Simulation summary

Compound & Space group & System & Method & Remark & Result & observed \\
\hline
orthorhombic Hf2O8TiV & Pmm2, #25 & +1.6% uniaxial strain along [010] & r2SCAN & - & density of states within about 0.4 eV of the Fermi level 0.130 states/eV per atom; spin polarisation near the Fermi level 99.30 %; largest spin moment on one atom 1.033 μB; energy relative to the unstrained cell 2.677 meV/atom; uniaxial stress, positive in tension 4.433 GPa & - \\
tetragonal Al2V & I4/mmm, #139 & - & r2SCAN & not the ground state & bulk modulus 124 GPa & - \\
orthorhombic C2CuN3 & Pnma, #62 & -1% biaxial strain in the (001) plane & r2SCAN & - & longest distance from Cu to its first shell of neighbours 1.815 Å & - \\
Ti2Ir2In & P4/mbm & - & MACE-MPA-0 (machine-learned potential) & - & lowest optical phonon at the zone centre (negative if imaginary) 64.24 cm⁻¹ & - \\
monoclinic Al2Bi3O9Sc & C2/m, #12 & on the lattice of ScBi3Fe2O9 & HSE06 & - & computed smallest direct gap 2.720 eV & - \\
orthorhombic Co2Ni3W2 & Cmmm, #65 & spins parallel & LDA & - & magnetic moment 0.40 μB per atom & - \\
tetragonal O2Sn & I4/m, #87 & - & r2SCAN & - & lattice constant a 10.67 Å; lattice constant c 3.197 Å; density 5.501 g/cm³; mean distance to the nearest neighbour 2.057 Å & O2Sn (cassiterite, P42/mnm): density 6.95 g/cm³ (single crystal) \\
tetragonal AlH5Na2 & P4/mmm, #123 & +3.6% biaxial strain in the (110) plane, other dimensions held & r2SCAN+rVV10 & - & onset of strong absorption (10 per μm) 5.057 eV; reflectance at 589 nm 7.662 %; refractive index at 589 nm 1.766; extinction coefficient at 589 nm 0.000; refractive index at 193 nm 2.489; extinction coefficient at 193 nm 0.932 & - \\
Co3Al2 & P4/mmm & +1% biaxial strain in the (001) plane & LDA & - & density of states within about 0.2 eV of the Fermi level 0.742 states/eV per atom; spin polarisation near the Fermi level -39.74 %; largest spin moment on one atom 1.738 μB & - \\
monoclinic BaS4SrTi & P2_1/m, #11 & - & r2SCAN & - & electron effective mass 1.29 electron masses & - \\
tetragonal NiRu2Ti & P4/mmm, #123 & on the lattice of WRu2Ni & LAK & - & magnetic moment 0.07 μB per atom & - \\
MoS2 & P-6m2 & - & r2SCAN+D3(BJ) & - & volume 18.4 Å³ per atom & MoS2 (R3m): volume 17.61 Å³/atom (diffraction) \\
tetragonal MgMn2Rh3 & P4/mmm, #123 & - & PET-OMat-S (machine-learned potential) & without LO-TO splitting & highest zone-center phonon 298 cm⁻¹ & - \\
orthorhombic GeLaNi2 & Cmcm, #63 & +1.6% biaxial strain in the (001) plane, other dimensions held & r2SCAN & - & mean distance to the nearest neighbour 2.576 Å; shortest distance from Ge to its first shell of neighbours 2.384 Å; longest distance from Ge to its first shell of neighbours 2.507 Å & - \\
hexagonal BFe & P-6m2, #187 & -0.75% uniaxial strain along [1-100] & WC & - & density of states within about 0.2 eV of the Fermi level 0.436 states/eV per atom; mean Fermi velocity 3.661 10⁵ m/s & - \\
tetragonal As2Cd & I4_122, #98 & -1.6% biaxial strain in the (100) plane & r2SCAN & doubtful & hole mass (harmonic mean over directions) 0.216 m_e & unstrained As2Cd (tetragonal, I4122): hole mass 0.094 m_e (single crystal, longitudinal, cyclotron resonance) \\
tetragonal AlCuMg2S4 & I-42m, #121 & on the lattice of Mg2CuAlSe4 & DD-r2SCANH & - & computed smallest direct gap 3.314 eV & - \\
orthorhombic ordered LaScHf0.5Zr0.5Pt2 & C222, #21 & - & r2SCAN & - & elastic Debye temperature 195.0 K & - \\
trigonal C4Ta3Ti3 & P3m1, #156 & - & MACE-MPA-0 (machine-learned potential) & - & volume 12.9 Å³ per atom & - \\
tetragonal Al2MoRh3 & P4/mmm, #123 & -0.75% uniaxial strain along [001] & r2SCAN & doubtful: the average over energy may be far from the value at the Fermi level itself, and can even change the other way & density of states within about 0.2 eV of the Fermi level 0.327 states/eV per atom & - \\
Sc5Ag4Al & P4/mmm & - & PBEsol & - & bulk modulus 90 GPa & - \\
Hf3Pd2In3 & P-62m & - & HSE06 & - & volume 20.1 Å³ per atom & - \\
rhombohedral Ag3Pt5 & R-3m, #166 & - & TM & - & volume 15.5 Å³ per atom & - \\
ZrSnSi2O8 & I-4 & +3% biaxial strain in the (001) plane, other dimensions held & MS-B86bl & - & energy relative to the unstrained cell 28.72 meV/atom; mean in-plane stress, positive in tension 15.20 GPa & - \\